Calculations on Ga2AlPAs2 (space group I-4m2) with DFT (PBEsol) yield a volume of 21.9 Å³ per atom.
With PET-OMat-S (machine-learned potential), we obtain for HfOs (space group Pm-3m) a volume of 17.3 Å³ per atom. Measurements on HfOs (Pm-3m) find a volume of 16.99 Å³/atom (diffraction).
Calculations on tetragonal SrAl$_4$ (space group I4/mmm, no. 139) with r2SCAN meta-GGA yield a volume of 22.2 Å³ per atom.
With rev-vdW-DF2, we obtain for tetragonal Cd$_4$SSe$_3$ (space group P4/mmm, no. 123) a volume of 22.5 Å³ per atom.
With r2SCAN meta-GGA, we obtain for hexagonal TiCrN$_2$ (space group P-6m2, no. 187) (at 4 gigapascals) a volume of 8.8 Å³ per atom.
With MACE-MPA-0 (machine-learned potential), we obtain for cubic perovskite barium titanate a volume of 13.1 Å³ per atom. Measurements on it find a volume of 12.86 Å³/atom (diffraction).
Calculations on rhombohedral PbSnSe$_2$ (space group R-3m, no. 166) with SCAN yield a volume of 28.1 Å³ per atom.
With PET-OMAD-S (machine-learned potential), we obtain for trigonal AuCuSn$_2$ (space group P-3m1, no. 164) (under uniaxial strain of +1.5% in the [0001] direction) a volume of 20.4 Å³ per atom.